Calculated properties

compound & symmetry & case & theory & atomic volume [Å3/atom] & observed \\
\hline
HfSi2O6 & C222, orthorhombic & - & DFT-PBE & 17.3 & - \\
4H-tin diselenide & - & - & DFT (LDA) & 24.6 & SnSe2 (P-3m1): volume 25.64 Å³/atom (diffraction) \\
CuI (copper iodide) & P3m1, trigonal & - & PBE+D3(BJ) & 25.3 & CuI (F-43m): volume 29.08 Å³/atom (diffraction) \\
Hf2Ni3Si4 & Cmce, orthorhombic & +3% equibiaxial strain in (001) & DFT-PBE & 14.1 & - \\
Fe2CoNi & P4/mmm, tetragonal & +0.5% [001] uniaxial strain & DFT-PBEsol & 11.0 & - \\
TaSbO5 & I4mm, tetragonal & pressurized to 2 GPa & PET-MAD-S 1.6 (machine-learned potential) & 18.0 & - \\
LiZnP (lithium zinc phosphide) & F-43m, cubic & - & DFT (LDA) & 14.8 & volume 16.08 Å³/atom (diffraction) \\
WMoN2 & Pmm2 & - & DFT (LDA) & 9.9 & - \\
CsO3Cl & Pnma, orthorhombic & +2.4% equibiaxial strain in (001) & PET-OMat-S (machine-learned potential) & 24.9 & unstrained CsO3Cl (R3m): volume 19.67 Å³/atom (298 K, diffraction) \\
InGaSe2 & P4/mmm & +3% biaxial strain in the (001) plane & DFT-PBEsol & 23.1 & - \\
ordered GaP0.25As0.5Sb0.25 & Cm, monoclinic & - & DFT-PBEsol & 23.4 & - \\
SrLiFeO3 & P2/m, monoclinic & - & DFT-PBEsol & 12.7 & - \\
wurtzite ZnS & P63mc & - & PET-MAD-S 1.6 (machine-learned potential) & 19.6 & volume 19.81 Å³/atom (diffraction) \\
BaHfS3 (barium hafnium sulfide) & P63/mmc, hexagonal & - & MACE-MPA-0 (machine-learned potential) & 26.2 & - \\
ordered In0.75Ga0.25Se & P3m1, trigonal & - & PBE+D3(BJ) & 28.2 & - \\
ordered Sc0.5Ga0.5N & P4/mmm, tetragonal & - & DFT-PBE & 10.8 & - \\
Hf4CN2 & I-4m2, tetragonal & - & PET-MAD-S 1.6 (machine-learned potential) & 13.5 & - \\
wurtzite GaN & P63mc & +0.5% biaxial strain in the (0001) plane & PET-MAD-S 1.6+D3(BJ) (machine-learned potential) & 11.4 & unstrained GaN (P63mc): volume 11.52 Å³/atom (diffraction) \\
CrVO4 & Cmmm & - & MACE-MPA-0 (machine-learned potential) & 10.2 & CrVO4 (Cmcm): volume 11.38 Å³/atom (diffraction) \\
ordered In0.4Ga0.6N & R3m, rhombohedral & - & MACE-MPA-0 (machine-learned potential) & 13.4 & - \\
TiN (titanium nitride) & - & -1% equibiaxial strain in (110) & DFT-PBE & 9.5 & unstrained TiN (Fm-3m): volume 9.51 Å³/atom (diffraction) \\
HfSi7C8 & Pm, monoclinic & - & DFT-PBEsol & 11.0 & - \\
TiAs & P63/mmc & - & DFT-r2SCAN & 17.3 & - \\
TiTa & R-3m, rhombohedral & - & EAM (force field) & 17.7 & - \\
Cs2NiO2 & I4/mmm, tetragonal & - & DFT-PBEsol & 25.4 & - \\
PdNi3Si4 & Pm, monoclinic & +3.6% [001] uniaxial strain & DFT-r2SCAN & 12.8 & - \\
Sn2Cu & Fm-3m, cubic & - & DFT-PBEsol & 21.8 & - \\
PbCaVO4 & I4mm, tetragonal & - & DFT-PBEsol & 12.5 & - \\
Sn2Zn3O5 & R3m, rhombohedral & - & DFT-PBE & 14.9 & - \\
SrMg & Pm-3m, cubic & pressurized to 4 GPa & DFT (LDA) & 29.1 & - \\
Nb2S5 & P2/m, monoclinic & pressurized to 4 GPa & PET-OMat-S (machine-learned potential) & 23.1 & - \\
Na3AsS4 (sodium thioarsenate) & P-421c, tetragonal & pressurized to 3 GPa & DFT (LDA) & 18.6 & - \\